Simulation summary

MgZn2Te3 (space group P-4m2, #115); GW (G0W0@r²SCAN); computed smallest direct gap 2.768 eV
ordered Ba0.5Ca0.5Te (space group P4/mmm, #123); vdW-DF3-opt1; computed smallest direct gap 1.487 eV
CsRb2Au3Bi2 (space group R-3m, #166); r2SCAN; computed smallest direct gap 1.353 eV
Ca4OS3 (space group Pmn21); HSE06; computed smallest direct gap 3.896 eV
Al2S3 (space group C2/m, #12); RS-DDH; computed smallest direct gap 2.991 eV [expt.: Al2S3 (α, P61): band gap 4.1 eV (300 K)]
ScAgO2 (space group P63/mmc); GW (G0W0@r²SCAN); computed smallest direct gap 4.206 eV
LuFClI (space group R3m), on the lattice of LaFClI; HSE06+D3(BJ); computed smallest direct gap 4.389 eV
ordered Sr0.5Ca0.5O2 (space group C2, #5), biaxially strained by +3% in the (001) plane; PBE0; computed smallest direct gap 6.276 eV
ordered MgS0.5Se0.5 (space group R-3m, #166); evGW0@r²SCAN; computed smallest direct gap 4.469 eV
wurtzite AlAs (space group P63mc); PBEsol; computed smallest direct gap 1.705 eV [expt.: AlAs (zincblende, F-43m): smallest direct gap 3.14 eV (300 K, transmission)]
NaBiF4 (space group I41/amd, #141), at the lattice parameters of AgBiF4; HSE06; computed smallest direct gap 6.194 eV
3R-WS2, +1% strain applied along the [11-20] axis; r²SCAN+D3(BJ); computed smallest direct gap 1.906 eV [expt.: unstrained WS2 (3R, R3m): smallest direct gap 2.06 eV (77 K, A exciton transition energy, exciton binding not added)]
MgSnBr6 (space group R-3), -3% biaxial strain in the (0001) plane; EV93; computed smallest direct gap 1.632 eV
SnCdS2 (space group P3m1, #156); HSE06; computed smallest direct gap 1.654 eV
MgPb3Sn2Se6 (space group P3m1, #156), +5.4% [11-20]/[1-100] shear strain; r2SCAN (remark: doubtful: the gap is so narrow that the bands may be crossed or inverted); computed smallest direct gap 0.359 eV
NaYSSe (space group R3m, #160); GW (G0W0@r²SCAN); computed smallest direct gap 4.409 eV
Sc2O2Te (space group P-3m1, #164); HSE06 (remark: doubtful); computed smallest direct gap 1.107 eV
RbCuCl2 (space group P4/nmm, #129); HSE06; computed smallest direct gap 3.457 eV
RbAgBr2 (space group R-3m, #166), at the lattice parameters of RbKBr2; BEEF-vdW; computed smallest direct gap 2.327 eV
ordered ZnSe0.5Te0.5 (space group R3m, #160); GLLB-SC; computed smallest direct gap 1.123 eV [expt.: ZnSe0.5Te0.5 (alloy, F-43m): band gap 2.3 eV]
Na2AgBr3 (space group Immm); HSE06; computed smallest direct gap 4.011 eV
SnCd4Se5 (space group I-4, #82), biaxially strained by +2% in the (001) plane; PBEsol; computed smallest direct gap 1.405 eV
BaSnF6 (space group R-3m, #166), [11-20] axis strained by +2%, remaining dimensions unchanged; PBEsol; computed smallest direct gap 5.019 eV
AgAuS2 (space group C2/m, #12); HSE06; computed smallest direct gap 1.609 eV
Mg2CdZnO4 (space group R-3m, #166), at a pressure of 15 GPa; PBEsol+D3(BJ); computed smallest direct gap 2.123 eV
hexagonal Na3Sb, at a pressure of 2 GPa; GW (G0W0@HSE06); computed smallest direct gap 1.694 eV [expt.: Na3Sb (hexagonal, Na3As type, P63/mmc): band gap 1.1 eV (n-type)]
kesterite Ag2ZnSiS4; DD-r²SCANH; computed smallest direct gap 3.422 eV [expt.: Ag2ZnSiS4 (Pc): optical gap 3.28 eV (at an unstated temperature, by diffuse reflectance spectroscopy)]
half-Heusler ZrCoBi, -1% strain applied along the [110] axis; DSH+SOC; computed smallest direct gap 1.435 eV
Li2YBiTe4 (space group P2/m, #10); evGW0@PBEsol; computed smallest direct gap 2.099 eV
GaAlSb2S6 (space group R3m, #160); SCAN; computed smallest direct gap 1.093 eV
SrLaAuSTe2 (space group Cmcm, #63), biaxially strained by -0.8% in the (001) plane; HSE06; computed smallest direct gap 1.472 eV
Zn3CdO2S2 (space group C2, #5); evGW@r²SCAN; computed smallest direct gap 2.626 eV